Computed values

DFT-PBE predicts that GeSi7 (Pm) has a crystallographic density Dx of 2.675 g/cm³, a mean NN distance of 2.376 Å, a unit-cell edge length a of 7.789 Å, a b-axis length of 3.895 Å, a unit-cell parameter c of 11.68 Å and a conventional unit cell angle β of 109.5 deg.
DFT-PBE gives InAlS3 (R3c) (remark: without LO-TO splitting) a highest-frequency Γ mode without LO–TO splitting of 351 cm^-1.
DFT (LDA) gives a (0001)-oriented surface of dhcp cobalt (P63/mmc, no. 194) (slab thickness = 6.0 Å) a calculated E_gap of 0.00 eV. Measurements on bulk Co (A1, Fm-3m) find a band gap of 0 eV (metallic, no gap).
PET-OMAD-S (machine-learned potential) predicts that the (11-20) surface of Nb2C (P-3m1) (7.8 Å film) has a surface energy γ of 3.05 J/m².
HSE06@PBE gives a (110)-oriented surface of Be1 Se2 Zn1 (I-42d, no. 122) (slab thickness = 3.9 Å) a calculated smallest direct gap of 4.026 eV.
DFT-r2SCAN gives a (11-20) surface slab of molybdenum diboride (~11 Å thick) an electron work function of 5.26 eV.
DFT-r2SCAN predicts that a Si_Ir⁰ center in Ir2 Si2 Y1 (I4/mmm, no. 139) (25-atom host supercell, chemical potentials taken from the elemental phases) has a formation energy of 2.82 eV.
PET-OMAD-S (machine-learned potential) predicts that Al5 As4 Ga1 Sb2 (P3m1, no. 156) has a volume per atom of 24.9 Å^3/atom.
DFT-PBE gives the (110) surface of Pb2SSe (P4/mmm) (9.0 Å film) a calculated smallest direct gap of 0.651 eV. In the lab, bulk PbS0.5Se0.5 (alloy, Fm-3m) shows a band gap of 0.33 eV (300 K).
revTPSS gives a two-dimensional structure of bulk Janus 3R-MoSSe (1 ML) (remark: doubtful) an ionisation energy of 5.33 eV.
DFT-PBEsol gives a Va_O⁰ center (next to 4 Cd) in ordered Mg0.25Cd0.5Zn0.25O (P3m1, no. 156) (supercell size: 32 atoms) an avg. 1NN radial relaxation around the defect (+ outward, − inward) of -0.264 Å and a displacement d_max of the most displaced host atom of 0.267 Å.
DFT-PBE gives a Nb_W center (site 1 of 3) in ordered W0.75Mo0.25O3 (P4, no. 75) (substitution level 1/6) (remark: doubtful) a substitution energy of 0.19 eV.